First-principles data

Crystal  Symmetry  Theory  Result  experiment
C13H14FNO2S2Si  P-1  r2SCAN+rVV10  nearest neighbours (Si–C) 1.85 Å  -
tetragonal K3NpO2F5  I4_1/a, No. 88  r2SCAN shifted to the HSE06 gap  refractive index at long wavelengths 1.54; electronic permittivity 2.37; refractive index at 589 nm 1.55; birefringence at long wavelengths 0.063; birefringence at 589 nm 0.064; Abbe number 58  -
tetragonal Ba3Gd2O5Br2  I4/mmm, No. 139  r2SCAN  energy above hull 24 meV/atom; cohesive energy 5.73 eV/atom; density 6.13 g/cm³  -
FrEuSb  P4/nmm  r2SCAN+rVV10  field gradient Vzz (Fr) 0.44 ×10²¹ V/m²; field gradient's asymmetry (Fr) 0.00; field gradient Vzz (Eu) 6.83 ×10²¹ V/m²; field gradient's asymmetry (Eu) 0.00; quadrupole coupling size (Eu) 149 MHz; highest NQR line (Eu) 44.7 MHz  -
Cs3SrPu2Br9  P-3m1  r2SCAN+U  nearest neighbours (Pu–Br) 2.97 Å; nearest neighbours (Sr–Br) 2.98 Å; nearest neighbours (Cs–Br) 4.16 Å  -
NaLi2AlH6  R3  r2SCAN  mean Bader basin volume (Na) 9.1 Å³; mean Bader basin volume (Li) 3.6 Å³; mean Bader basin volume (Al) 4.6 Å³; mean Bader basin volume (H) 12.3 Å³  -
rhombohedral LaTa2Fe9  R-3m, No. 166  r2SCAN  volume 14 Å³ per atom  -
orthorhombic RaSi6N8  Imm2, No. 44  r2SCAN  hole mass (along a) 1.3 m_e; hole mass (along b) 1.7 m_e; hole mass (along c) 4.7 m_e  -
CoTcF6  R-3  r2SCAN+U  calculated band gap 2.6 eV  -
orthorhombic Ru2AlP  Cmcm, No. 63  r2SCAN  electrons per atom (filled shells, Ru 4d) 7.4; band centre from the Fermi level (filled shells, Ru 4d) -3.34 eV; electrons per atom (filled shells, Al 3p) 2.0; band centre from the Fermi level (filled shells, Al 3p) -4.73 eV; electrons per atom (filled shells, P 3p) 3.2; band centre from the Fermi level (filled shells, P 3p) -6.02 eV  -
tetragonal SrCaSn  P4/nmm, No. 129  r2SCAN  volume 36 Å³ per atom  SrCaSn (Pnma): volume 35.12 Å³/atom (diffraction)
SrSe3  Pc  r2SCAN+rVV10  bulk modulus 34 GPa  -